HgSnF6 [R-3] by r2SCAN → average volume per atom 15.2 A^3/atom
hexagonal scandium tungsten carbide (ScWC2) [P63/mmc] by PBEsol → average volume per atom 10.9 A^3/atom
MoOs2Zn [Fm-3m] by r2SCAN → calculated E_gap 0.00 eV
tetragonal LuAu2 intermetallic [I4/mmm] by linear response in PBEsol → dimensionless e-ph coupling constant 0.17
orthorhombic nickel oxide (NiO2) [Pnnm] by HSE06 → calculated direct gap Eg^dir 0.58 eV
trigonal LiNbTeO6 [P3] by vdW-DF-cx → total magnetic moment per atom 0.00 μB/atom
SrCu2As2 [P4/nmm] by r2SCAN → average volume per atom 18.6 A^3/atom
trigonal Ba3Hf2SbO9 [P3m1] by r2SCAN with independent particles and HSE06's gap, at long wavelengths → IPA birefringence Δn(0) in the static limit 0.013, n(0) (IPA) 2.09
AgHgSbI6 [R3] by HSE06 with spin-orbit coupling → bandgap calculated using HSE06 with SOC 1.84 eV, valence-band-edge spin splitting calculated with HSE06 9 meV, αR (VBM, HSE06) 0.21 eV Å, single-axis spin fraction at the valence band edge in HSE06 81 %, overall single-axis fraction of the VBM spin texture (HSE06) 44 %, conduction-band-edge spin splitting calculated with HSE06 117 meV
tetragonal lanthanum hydride (La4H9) [I4/mmm] by r2SCAN+rVV10 → total magnetic moment per atom 0.00 μB/atom
KLiS [P4/nmm] by AMSET (r2SCAN's bands fitted to HSE06's, with spin-orbit coupling) → Seebeck coefficient calculated with AMSET at 300 K and a hole concentration of 10¹⁹ cm⁻³ 409 μV K⁻¹, p-type conductivity at p = 10¹⁹ cm⁻³ and 300 K (AMSET) 8 S/cm, μh (AMSET, 300 K, second-best axis) 6 cm²/(V s), inverse hole lifetime due to polar phonons in the impurity-free crystal at 300 K 249.3 per ps, relative contribution of polar optical phonons to hole scattering in the pure crystal at 300 K 97 %
cubic AuZn2 intermetallic [Fd-3m] by r2SCAN → average volume per atom 14.9 A^3/atom
Sn4TeSe3 [Pm] by r2SCAN → average electron effective mass 0.20 m_0
Hf3AlC2 MAX phase by r2SCAN → width of the photon-energy interval showing hyperbolic behaviour 0.00 eV, metric chroma (C*) 1, CIE L* 73, CIELAB a* 0.00, CIE b* 1, minimum plasma energy over polarizations 1.88 eV
tetragonal LuZrTcBe intermetallic [P4mm] by r2SCAN → calculated E_gap 0.00 eV
CuHg [Pnma] by r2SCAN → formation enthalpy 0.18 eV atom⁻¹
tetragonal sodium magnesium arsenide (NaMg5As) [P4/nmm] by r2SCAN+rVV10, from the Fermi surface → directionally averaged Drude plasma energy 4.19 eV
trigonal strontium lead iodide (SrPb2I6) [P-31m] by r2SCAN, of the electrons alone → birefringence magnitude 0.205, refractive index 2.176
Zn2BeTe3 [Imm2] by HSE06 → formation enthalpy -0.56 eV atom⁻¹
rhombohedral SnP2O7 [R-3] by G0W0 with the Bethe-Salpeter equation (from r2SCAN) → lowest direct excitonic transition energy from G₀W₀ and the Bethe–Salpeter equation 7.21 eV, calculated excitonic binding energy entering the optical bandgap 1.12 eV
Nb2Cd [Fmmm] by r2SCAN+rVV10 → formation enthalpy 0.05 eV atom⁻¹
tetragonal sodium rhodium phosphide (NaRhP) [P4/nmm] by r2SCAN → formation enthalpy -0.69 eV atom⁻¹
BaAl2S4 [I422] by r2SCAN+rVV10 → density 3.01 g/cc, decomposition energy (negative if stable) 13 meV per atom, cohesive energy per atom 4.87 eV atom⁻¹
orthorhombic vanadium molybdenum boride (V2MoB4) [Immm] by PBE → formation enthalpy -0.67 eV atom⁻¹
YRu2SiC [Cmcm] by PBEsol → density 7.49 g/cc, density of states at the Fermi energy 0.46 per eV per atom
orthorhombic indium tin iodide (In2SnI4) [Cmmm] by r2SCAN+rVV10 with independent particles and HSE06's gap → high-frequency dielectric constant ε∞ in the independent-particle approximation 6.52, polarization-dependent absorption edge shift 0.50 eV, theoretical maximum solar cell efficiency for a film 30 nm thick 4.3 %, optical absorption coefficient α at 589 nm 1.63 per μm
monoclinic Na5Li2P5O16 [C2/c] by r2SCAN, of the electrons alone, at long wavelengths → birefringence magnitude 0.039, refractive index 1.512
tetragonal titanium silicide (TiSi2) [I4/mmm] by r2SCAN → average volume per atom 14.1 A^3/atom; vs experiment: TiSi2 (Fddd): volume = 14.14 Å³/atom (diffraction)
rhombohedral Y2Rh4PbBi intermetallic [R-3m] by r2SCAN (remark: the magnetic order is undecided) → total magnetic moment per atom 0.00 μB/atom
rhombohedral Pb2AlSbO6 [R3m] by a calculation of effective masses (r2SCAN on HSE06's structure, without spin-orbit coupling) → smallest principal effective mass of holes 0.73 m_0, maximum eigenvalue of the hole effective-mass tensor 0.75 m_0, separation ΔE between the top valence band and the next lower band at the hole band edge 0.26 eV, minimum CB to CB+1 separation ΔE_min around the CBM 4.59 eV, minimum energy spacing between the highest and second-highest valence bands near the band edge 0.17 eV
orthorhombic NaCaBi intermetallic [Pnma] by a calculation of effective masses (r2SCAN on HSE06+D3's structure, without spin-orbit coupling) → smallest principal effective mass of holes 0.20 m_0, maximum eigenvalue of the hole effective-mass tensor 1.17 m_0, separation ΔE between the top valence band and the next lower band at the hole band edge 0.09 eV, minimum CB to CB+1 separation ΔE_min around the CBM 0.18 eV, minimum energy spacing between the highest and second-highest valence bands near the band edge 0.00 eV, larger of the average electron and hole effective masses in r2SCAN 0.43 m_0
NiAs-type MgS [P63/mmc] by r2SCAN+rVV10 → formation enthalpy -1.67 eV atom⁻¹; vs experiment: MgS (Fm-3m): formation enthalpy = -346 kJ/mol (298.15 K)